Calculated properties

rigid-ion Morse (force field) predicts that Mg2TiO4 in Imma, #74 (remark: without LO-TO splitting) has a highest optical phonon frequency at Γ of 835 cm^-1. Experimentally, Mg2TiO4 (alloy, Fd-3m) has a highest zone-centre phonon of 728 cm⁻¹ (Raman spectroscopy).

PET-OMAD-S (machine-learned potential) predicts that ZnPd2In in Fm-3m, #225 (remark: without LO-TO splitting) has a highest optical phonon frequency at Γ of 177 cm^-1.

HSE12s+SOC predicts that LiNi2Si in Fm-3m, #225 (remark: without LO-TO splitting) has a highest optical phonon frequency at Γ of 518 cm^-1.

N12 gives BaCaSe2 in P6_3/mmc, #194 (remark: without LO-TO splitting) a highest optical phonon frequency at Γ of 233 cm^-1.